First-principles data

Compound  Space group  Method  Volume [Å³/atom]  expt.
Ca2Rh3In  R-3m, rhombohedral  r²SCAN  19.1  -
Cs3TbF6  Fm-3m, cubic  r²SCAN+rVV10  24.1  volume 23.53 Å³/atom (diffraction)
CoMnO3  R-3  r²SCAN  9.5  -
KCu2TaSe4  Ama2, orthorhombic  r²SCAN+rVV10  25.3  volume 25.52 Å³/atom (diffraction)
monoclinic tungsten dioxide  P2_1/c, monoclinic  r²SCAN+U  11.4  volume 11.09 Å³/atom (diffraction)
VCrC2  P4/mmm  PBEsol  8.5  -
Cs2SiB4O9  C2, monoclinic  r²SCAN  14.2  -
Cr3AlC2  P-6m2, hexagonal  r²SCAN  10.7  -